Formula; Space group; Case; Theory; Remark; Result; experimental value
Ruddlesden-Popper Sr₃Fe₂O₇; -; carbon atom occupying an oxygen lattice site (site 1 of 3), 1 out of 28; PBEsol; -; energy of substitution 5.79 eV; -
MgZn3Se3Te; Amm2; neutral Mg vacancy, 32-atom cell; r2SCAN; -; "average nearest-neighbor outward relaxation at the defect site -0.119 Å; largest displacement magnitude among host-lattice atoms 0.162 Å"; -
Mn₂CoGe; F4̄3m; -; PBEsol; doubtful; net magnetization 0.75 Bohr magnetons per atom; saturation moment per atom 0.7475 μB (polycrystal, 5 K, SQUID)
NiAu3; P4/mmm; neutral Au vacancy (12-fold site), 32-atom cell; HSE06; doubtful: the average over energy may be far from the value at the Fermi level itself, and can even change the other way; DOS within ~0.4 eV of E_F 0.482 states/eV per atom; -
lacunar spinel V₄GaSe₈; F4̄3m; -; HSEsol; -; maximum spin magnetic moment on a single atom 1.444 Bohr magnetons; -
(010) BaAu₂SnS₄ surface; I222; film 7.7 angstroms in thickness; r2SCAN; -; ionization potential (IP) 6.32 eV; -
Cu₂GeS₃; Imm2; tin atom occupying a germanium lattice site, 1 out of 5; LDA; -; DOS within ~0.4 eV of E_F 0.119 states/eV per atom; -
La3CeCu2O8; Amm2; -; PBEsol; -; average bond length from Ce to its 4 closest atoms 2.257 Å; -
K₂CuP; Cmcm; nickel atom occupying a copper lattice site, 1 out of 8; optPBE-vdW; doubtful: it includes the strain energy of another functional's geometry; energy of substitution 0.56 eV; -
Sn2AgAu3In2Bi2; P3m1; -; HSE06; doubtful: it includes the strain energy of another functional's geometry; ΔH_mix relative to SnAu₂InBi (P3m1) and SnAg₂InBi (P3m1) 6.253 meV/atom; -
SrTeO4; P2/c; -; HISS; -; calculated E_g^dir 4.858 eV; -
IrNiO₄; P2/c; -; PBEsol; doubtful; bulk modulus 215 GPa; -
CsRbLa₂O₄; P6̄m2; -; N12; doubtful: it includes the strain energy of another functional's geometry; E_f -2.55 eV per atom; -
MgAu₅Al; P4/mmm; neutral gold vacancy (11-fold site), supercell of 28 atoms; r2SCAN; -; "average nearest-neighbor outward relaxation at the defect site -0.056 Å; largest displacement magnitude among host-lattice atoms 0.118 Å"; -
RhTeBr; P3m1; -; PET-OMat-S+D3(BJ) (machine-learned potential); without LO-TO splitting; ω_max(Γ) 235 cm⁻¹; -
CaY₂Cu; P4/mmm; -; LDA; -; DOS within ~0.4 eV of E_F 1.311 states/eV per atom; -